| Crystal | Space group | System | Functional | Remark | Result | expt. |
|---|---|---|---|---|---|---|
| BaFeO3 | R3m | - | DFT-r2SCAN | - | largest atomic moment 3.57 μB; magnetisation 0.00 T; lead of parallel spins over the best other order -27 meV per magnetic atom | BaFeO3 (cubic perovskite, Pm-3m): saturation moment per atom = 0.7 μB (powder, in a saturating field, magnetisation) |
| rhombohedral Pb₂FeWO₆ | R3̄, No. 148 | - | r2SCAN+rVV10 | - | volume 12.6 Å³ per atom | - |
| tetragonal LiScGeO₄ | P4₁22, No. 91 | - | DFT-r2SCAN | - | formation energy -2.63 eV per atom | - |
| rhombohedral BaCaTiGeO₆ | R3m, No. 160 | - | DFT-r2SCAN | - | net magnetic moment 0.00 μB per atom | - |
| orthorhombic ScAlSi | Cmcm, No. 63 | spin polarization neglected | DFT-r2SCAN | - | bulk modulus 90 GPa | - |
| cubic TiFeCo₂ | Pm3̄m, No. 221 | - | DFT-r2SCAN | - | largest atomic moment 3.16 μB; magnetisation 1.35 T; size of the spin polarisation at Fermi level 33 %; lead of parallel spins over the best other order 184 meV per magnetic atom | - |
| monoclinic lithium aluminium chloride (LiAlCl₄) | P2₁/c, No. 14 | - | r2SCAN+rVV10 | - | volume 23.2 Å³ per atom | volume = 24.63 Å³/atom (diffraction) |
| monoclinic BeAl₂SiP₄ | Pc, No. 7 | - | DFT-r2SCAN | - | volume 18.6 Å³ per atom | - |
| orthorhombic Zr₄PtSi₂ | Cmmm, No. 65 | - | DFT-r2SCAN | - | calculated band gap 0.00 eV | - |
| Tm2TeS2 | Immm | - | DFT-HSE06 | 4f levels left out | calculated band gap 2.49 eV | - |
| orthorhombic Ti₃Pt₅ | Ibam, No. 72 | - | DFT-PBE | - | formation energy -0.95 eV per atom | - |
| monoclinic Y₂HgO₂Cl₄ | P2₁, No. 4 | - | DFT-r2SCAN | - | shear modulus 13 GPa; Young's modulus 32 GPa | - |
| rhombohedral Nb₂V₄ZnAl | R3̄m, No. 166 | - | DFT-r2SCAN | - | volume 15.4 Å³ per atom | - |
| PtRhF8 | C2 | - | DFT-r2SCAN | the magnetic order is undecided | net magnetic moment 0.00 μB per atom | - |
| tetragonal LiBeN | I4̄m2, No. 119 | - | DFT-HSE06 | - | calculated least direct gap 1.89 eV | - |
| rhombohedral nickel(III) fluoride (NiF₃) | R3̄, No. 148 | - | r2SCANh | - | largest atomic moment 1.69 μB; magnetisation 0.27 T; lead of parallel spins over the best other order 8 meV per magnetic atom | - |